DFT results

* orthorhombic Ga$_2$TeSe (space group Pnma, orthorhombic), ultrathin sheet, 2 layers: LDA calculated E$_g$^dir 1.128 eV [lab value: GaTe0.5Se0.5 (alloy, monoclinic, C2/m): band gap 1.8 eV (nanostructure, photoluminescence)]
* OsTlO3 (space group R-3): HSE12s+SOC calculated E$_g$^dir 0.276 eV
* CaTlSbCl6 (space group P312): HSE06 calculated E$_g$^dir 4.155 eV
* tetragonal BeTl$_2$SiTe$_4$ (space group I$\bar{4}$2m, tetragonal): HSE06 calculated E$_g$^dir 0.904 eV
* monoclinic FeSbSe (space group P2$_1$/c, monoclinic), (010) slab, 6.0 Å film: HISS calculated E$_g$^dir 1.454 eV
* orthorhombic Li$_4$CuNBr$_2$ (space group Immm, orthorhombic), (100) slab, 7.3 Å film: r²SCAN+D4 calculated E$_g$^dir 0.758 eV
* CsHSe, (100)-cut slab, about 10 Å thick (on the ordered crystal's own axes), with Na for the outermost Cs: TASK calculated E$_g$^dir 4.772 eV
* BiSeBr (space group P3m1), sheet, 1 layer: HSE06+D3 calculated E$_g$^dir 2.619 eV, reciprocal of the direction-averaged inverse hole effective mass 0.869 m₀ [lab value: BiSeBr (Pnma): smallest direct gap 1.54 eV (film, room-temperature photoluminescence peak)]
* trigonal Ga$_3$AlAs$_4$ (space group P3m1, trigonal): PBE0@PBE calculated E$_g$^dir 2.091 eV [lab value: Ga0.75Al0.25As (alloy, F-43m): band gap 1.81 eV (film, 300 K, direct, reflectivity)]
* orthorhombic GaInAs$_2$ (space group Pmc2$_1$, orthorhombic), (110) slab, 10.7 Å film: r2SCAN calculated E$_g$^dir 1.068 eV [lab value: bulk Ga0.5In0.5As (alloy, F-43m): band gap 0.81 eV]
* orthorhombic Mg$_2$Cd$_3$Te$_5$ (space group Imm2, orthorhombic), (100) slab, 9.2 Å film: HSE06 calculated E$_g$^dir 2.656 eV [lab value: Cd0.6Mg0.4Te (alloy, F-43m): band gap 2.35 eV (film, 5 K)]
* tetragonal Mg$_2$AuGaSe$_4$ (space group I$\bar{4}$2m, tetragonal), (100) slab, 8.9 Å film: LDA calculated E$_g$^dir 1.166 eV
* rhombohedral thorium nitride fluoride (space group R$\bar{3}$m, rhombohedral): sX-LDA calculated E$_g$^dir 2.906 eV [lab value: band gap 3.0 eV (approximate experimental value)]
* CdZn3S4 (space group R3m), (11-20) surface, 3.9 Å film: HISS calculated E$_g$^dir 4.200 eV [lab value: Cd0.25Zn0.75S (alloy, P63mc): band gap 3.2 eV (film, optical absorption)]
* orthorhombic copper indium sulfide (space group Pnma, orthorhombic), (110) slab, 9.2 Å film: HSE06 calculated E$_g$^dir 1.799 eV [lab value: bulk CuInS2 (chalcopyrite, I-42d): band gap 1.55 eV]
* rhombohedral WSTe (space group R3m, rhombohedral), ultrathin sheet, 1 layer: evGW0@r²SCAN calculated E$_g$^dir 2.656 eV